| Formula | Space group | System | Theory | Remark | Calculated lowest direct band-gap energy E_dir [eV] | expt. |
|---|---|---|---|---|---|---|
| Cd3F2Br4 | I4/mmm | - | PBEsol | - | 1.547 | - |
| CaGa4O7 | C2/c | biaxial ε_∥ = -2%, (001) plane | HSE06@PBE | - | 4.312 | - |
| Mg3ZnO4 | Cmmm | - | PBE+D3(BJ) | - | 3.384 | - |
| Mg2CdZnO4 | Pm | - | revPBE+D3(BJ) | - | 1.292 | - |
| LaYAl2O6 | R32 | -1.2% biaxial strain in the (0001) plane | HSE06@PBE | - | 6.678 | - |
| PAsO4 | Pnma | - | HSE06@PBE | - | 6.423 | - |
| HfSnO4 | Cmmm | biaxial ε_∥ = +1%, (001) plane | PBEsol | - | 2.018 | - |
| Pb4SnSe3Te2 | Cm | - | HSE06 | - | 0.796 | - |
| InS | I4/mcm | -0.75% uniaxial strain along [001] | LDA | - | 0.160 | unstrained InS (orthorhombic, Pnnm): smallest direct gap = 2.58 eV (single crystal, 10 K, optical absorption) |
| h-BN-type MgO | - | biaxial ε_∥ = -1.6%, (11-20) plane | HSE06@PBE | - | 4.973 | unstrained MgO (Fm-3m): band gap = 7.8 eV (direct) |
| rutile ZnF2 | - | biaxial ε_∥ = +2.4%, (001) plane | GW (G₀W₀@PBE) | - | 6.800 | unstrained ZnF2 (P42/mnm): band gap = 7.0 eV |
| InGa2AlO6 | Cm | +2% strain along the [001] axis, no transverse cell relaxation | PBE | - | 1.982 | - |
| Ca2BiTaO6 | I4/m | - | PBEsol | - | 2.394 | - |
| In2GaAlO6 | R3 | - | HSE06@PBE | - | 3.984 | - |
| Cd2ZnS3 | I-4m2 | biaxial ε_∥ = +1.5%, (001) plane | HSE06@PBE | - | 2.196 | - |
| BiAlO3 | R3c | in the unit cell of BiRuO3 | RPBE | - | 2.684 | - |
| CdSe | P63mc | in the unit cell of CdS | HSE06@PBE | - | 1.778 | unstrained CdSe (P63mc): band gap = 1.7 eV (300 K) |
| SnSi7Ge8 | P-4m2 | 2 GPa | GFN1-xTB (tight binding) | - | 0.217 | - |
| MgZn5O6 | P3m1 | biaxial ε_∥ = +2%, (0001) plane | mBJ | - | 2.750 | - |
| Y2ScInN4 | I-4m2 | - | PBE | - | 0.802 | - |
| GaAlAsSb | Pmm2 | - | WC | doubtful: the gap is so narrow that the bands may be crossed or inverted | 0.144 | - |
| cubic CsSnBr3 | Pm-3m | +2.4% biaxial strain in the (001) plane, other dimensions held | HSE06 | - | 1.262 | - |
| zinc-blende ZnS | F-43m | +2% uniaxial strain along [111], other dimensions held | TASK | - | 3.751 | unstrained ZnS (β, F-43m): band gap = 3.6 eV (0 K) |
| ZrSiO4 | Pmma | - | r2SCAN | - | 4.699 | - |